First-principles data

Formula & Symmetry & System & Theory & Remark & Result & expt. \\
\hline
NaAlW$_2$O$_8$ & P$\bar{3}$m1, no. 164 & cell parameters taken from InAlW$_2$O$_8$ & HSE06 hybrid DFT & - & mean distance to the nearest neighbour 1.886 Å; mean distance from the Na site to its 20 nearest neighbours 3.418 Å & - \\
Mg$_2$CdSn$_3$O$_6$ & Cm, no. 8 & [100]–[010] shear strain: +6.75% & MGGAC & - & hole mass (harmonic mean over directions) 0.951 m_e & - \\
Ni3Sn-type Mn$_3$Sn & - & - & MACE-MPA-0 (machine-learned potential) & - & volume 13.9 Å³ per atom & volume = 15.77 Å³/atom (diffraction) \\
Ta$_4$MoSi$_3$ & I4/mcm, no. 140 & - & SevenNet-l3i5 (machine-learned potential) & - & volume 15.8 Å³ per atom & - \\
Cr$_2$Pd$_3$Pt$_3$ & Fmmm, no. 69 & opposite spins on successive (010) layers & GGA-PBEsol & - & volume 14.3 Å³ per atom & - \\
Pd$_3$Zn$_2$In & P4/mmm, no. 123 & uniaxial strain ∥ [100]: -1.2% & PET-MAD-S 1.6 (machine-learned potential) & - & energy relative to the unstrained cell 0.328 meV/atom; uniaxial stress, positive in tension -0.577 GPa & - \\
HoCo3Cu2 & P6/mmm & - & GGA-PBEsol & - & lattice constant a 4.827 Å; lattice constant c 3.987 Å; density 9.677 g/cm³; mean distance to the nearest neighbour 2.482 Å & - \\
BP & P6$_3$/mmc, no. 194 & +0.75% biaxial strain parallel to (0001) & r2SCAN meta-GGA & - & theoretical smallest direct gap 1.075 eV & BP (F-43m): smallest direct gap = 4.25 eV (film, photo- and electroreflectance) \\
TaPd2Cu & P4/mmm & - & EAM (force field) & - & elastic constant C44 81.60 GPa; Poisson's ratio (Hill average) 0.393; longitudinal speed of sound in a polycrystal 3.505 km/s; transverse speed of sound in a polycrystal 1.470 km/s; elastic Debye temperature 199.3 K & - \\
Au5Cu3 & I4mm & at 4 GPa & r2SCAN meta-GGA & - & density of states within about 0.2 eV of the Fermi level 0.257 states/eV per atom & - \\
CeRuFe & Imma, no. 74 & - & PET-OMat-S (machine-learned potential) & - & formation energy -0.21 eV per atom & - \\
KNbS$_3$ & Amm2, no. 38 & - & DFT-LDA & - & volume 22.0 Å³ per atom & - \\
Si2H2Cl4 & P21/c & at 2 GPa & HISS & - & theoretical band gap 6.22 eV & - \\
Si$_4$GeSn$_3$ & P3m1, no. 156 & - & PET-MAD-S 1.6 (machine-learned potential) & - & volume 25.9 Å³ per atom & - \\
Ag$_3$Au$_3$In$_2$ & C2, no. 5 & +1% biaxial strain parallel to (001) & MACE-MPA-0 (machine-learned potential) & - & energy relative to the unstrained cell 1.060 meV/atom; mean in-plane stress, positive in tension 0.899 GPa & - \\
Sn4S3Te & Amm2 & -0.8% biaxial strain in the (100) plane & GGA-PBEsol & - & energy relative to the unstrained cell 1.078 meV/atom; mean in-plane stress, positive in tension -0.758 GPa & - \\
Co5Ga4Al & P4/mmm & -0.75% uniaxial strain along [110] & r2SCAN+rVV10 & doubtful: the average over energy may be far from the value at the Fermi level itself, and can even change the other way & density of states within about 0.2 eV of the Fermi level 0.538 states/eV per atom & - \\
CO$_2$ & Fm$\bar{3}$m, no. 225 & - & GGA-PBEsol & - & formation energy 2.11 eV per atom & - \\
Ca$_2$CrO$_4$ & I4/mmm, no. 139 & - & GGA-PBEsol & - & density of states within about 0.2 eV of the Fermi level 0.330 states/eV per atom; spin polarisation near the Fermi level 86.08 %; largest spin moment on one atom 1.641 μB & - \\
Hf$_4$Se$_7$Te & P3m1, no. 156 & -3% biaxial strain parallel to (0001) & r2SCAN+D3(BJ) & - & strain normal to the (0001) plane 1.304 % & - \\
InSiO$_3$ & P$\bar{3}$1m, no. 162 & uniaxial strain ∥ [1$\bar{1}$00]: -3% & GGA-PBEsol & - & volume 13.4 Å³ per atom & - \\
Pd$_6$AlPb & Amm2, no. 38 & - & HSE06 hybrid DFT & - & density of states within about 0.4 eV of the Fermi level 0.453 states/eV per atom & - \\
Co$_3$Ni$_4$Pt & P2/m, no. 10 & - & EAM (force field) & - & shear modulus (Hill average) 69.27 GPa; Young's modulus (Hill average) 185.1 GPa; Poisson's ratio (Hill average) 0.336; longitudinal speed of sound in a polycrystal 5.006 km/s; transverse speed of sound in a polycrystal 2.489 km/s; elastic Debye temperature 371.0 K & - \\
CaAu2GeS2Se2 & P21212 & - & mBEEF & - & mean electron effective mass 0.38 electron masses & - \\